DFT results

Fe2Co4CGe2, (101) slab, about 12 Å thick ({111} on the underlying cubic axes), with Ir for the outermost Co by GGA-PBEsol -> work function 4.71 eV
CoNi5Cu4(110) slab (space group P4/mmm, no. 123), 7.0 Å film by GGA-PBEsol -> surface energy 2.38 J/m²
WMo2Al8 (space group C2/m), (100) surface, 4.5 Å film by r²SCAN -> work function 4.06 eV
TaCo5(100) slab (space group Cmmm, no. 65), 3.6 Å film by r2SCAN+rVV10 -> work function 4.41 eV
BeZnSeTe (space group R3m, no. 160), P_Se defect, 1 in 7 by mTASK -> theoretical maximum gap around the Fermi energy 3.030 eV
RuRhAl2(110) slab (space group Fm-3m, no. 225), 8.4 Å film by MACE-MPA-0 (machine-learned potential) -> surface energy 2.28 J/m²
Na3HgF6 (space group R3), neutral Na vacancy (site 1 of 3), 30-atom cell, from the pure elements by r2SCAN+D4 -> ΔEf 6.22 eV
SrPdRhGe2 (space group P4/nmm, no. 129) by vdW-DF3-opt2 -> density of states within about 0.4 eV of the Fermi energy 0.450 states/eV per atom
Nb8Mo(100) slab (space group I4/mmm, no. 139), 9.8 Å film by BEEF-vdW -> theoretical E_gap 0.00 eV
YbNiAl(10-10) slab (space group P-62m, no. 189), 11.4 Å film by BEEF-vdW (remark: doubtful: it includes the strain energy of another functional's geometry) -> surface energy 1.14 J/m²
ordered ZnS0.4Se0.6 (space group Cm, no. 8), As_Se defect (site 2 of 3), 1 in 9 by HSE -> theoretical maximum gap around the Fermi energy 2.092 eV, theoretical highest occupied to lowest unoccupied eigenvalue gap 0.000 eV; vs measured: ZnS0.4Se0.6 (alloy, F-43m): band gap = 2.83 eV (film, optical transmittance)
AuIn6Bi2 (space group P2/m), (100) surface, 13.4 Å film by DFT-LDA -> work function 4.29 eV
Hf3Ru2Ni(110) slab (space group P4/mmm, no. 123), 11.3 Å film by r²SCAN -> work function 4.33 eV
HfTe4 (space group C2/c, no. 15) by GGA-PBEsol -> cell length a 9.188 Å, b-axis length 9.202 Å, lattice parameter c 7.096 Å
K2AsOF5 (space group I4mm, no. 107) by GGA-PBEsol -> C44 9.23 GPa, maximum zone-centre vibrational frequency of the computational cell 851.5 1/cm, Hill-averaged Poisson ratio 0.302, aggregate compressional wave velocity VP 3.223 km/s, transverse sound velocity vt of the polycrystalline aggregate 1.717 km/s, θD^el 228.6 K
SrCF (space group C2/m) by r2SCAN+rVV10 -> volume 17.4 Å3/atom